Computed values

Q: What does DFT (r2SCAN) give for AlBAs2 in I-42d?
A: The atomic volume is 18 Å³/atom.

Q: What does hybrid DFT (HSE06) give for Rb4LiTlO4 in #23?
A: The calculated E_g is 3.0 eV.

Task: estimate the hybrid DFT (HSE06) result for NaCu(CN)2 in #194.
Answer: calculated E_g 3.5 eV

Q: What does hybrid DFT (HSE06) give for MgGeP2 in #115?
A: The calculated E_g is 1.0 eV.
Measurements on MgGeP2 (sphalerite, F-43m) find a band gap of 2.0 eV.

Task: estimate the hybrid DFT (HSE06) result for perovskite LaLuO3.
Answer: ΔH_f -3.6 eV per atom

Task: estimate the hybrid DFT (HSE06) result for K2Y2GeTe5 in #160.
Answer: calculated direct band gap 2.33 eV

Task: estimate the DFT (PBE) result for KCuMnSe2 in Cccm.
Answer: highest magnetic moment on any atom 3.70 μ_B, saturation magnetisation μ_0M_s 0.00 T and ferromagnetic stabilization energy relative to the lowest competing magnetic order -382 meV per magnetic atom

Q: What does r2SCAN+rVV10 give for Tl3TmTe6 in Cm?
A: The D_calc is 7.65 g cm⁻³ and the energy above the lowest-energy combination of other phases is 52 meV/atom.

Task: estimate the r2SCAN+rVV10 result for Mo(OH)3 in P1.
Answer: net magnetic moment μ 0.0 μ_B/atom

Task: estimate the DFT (r2SCAN) result for Co3InSn2 in #191.
Answer: atomic volume 17 Å³/atom

Task: estimate the hybrid DFT (HSE06) result for NaV2F6 in #102.
Answer: electronic band gap at the HSE06 level 1.04 eV

Task: estimate the DFT (PBE) result for Hg3Ga2S2Cl8 in #164.
Answer: D_calc 3.57 g cm⁻³, energy above the lowest-energy combination of other phases -33 meV/atom and cohesive energy 2.41 eV per atom

Q: What does r2SCAN+U give for La6GaBr7 in #225?
A: The K_0 is 34 GPa.

Task: estimate the hybrid DFT (HSE06) result for KBiHf2O6 in #146.
Answer: calculated direct band gap 4.79 eV

Task: estimate the DFT (PBE) result for Mn3GaC in #166.
Answer: highest magnetic moment on any atom 1.49 μ_B, saturation magnetisation μ_0M_s 0.00 T, spin polarization ratio at the Fermi energy (absolute value) 0.0 % and ferromagnetic stabilization energy relative to the lowest competing magnetic order -5 meV per magnetic atom
Experiment gives Mn3GaC (Pm-3m) a saturation moment per atom of 0.6622 μB (powder, in a saturating field, 4.2 K, high-field magnetisation). Experiment gives Mn3GaC (cubic perovskite type, Pm-3m) an ordered moment of 1.8 μB (for Mn, 4.2 K, antiferromagnetic state, neutron diffraction).

Q: What does DFT (r2SCAN) give for ZrReNi2B2 in Cmmm?
A: The D_calc is 10.14 g cm⁻³, the energy above the lowest-energy combination of other phases is 101 meV/atom, the cohesive energy is 6.32 eV per atom and the DOS at E_F is 0.37 per eV per atom.